First-principles data

Q: What does HSE06 give for P$_2$Sr (P2$_1$/c)?
A: The computed min. direct gap is 1.510 eV.
In experiments on it, the smallest direct gap is 1.5 eV (UV-vis spectroscopy).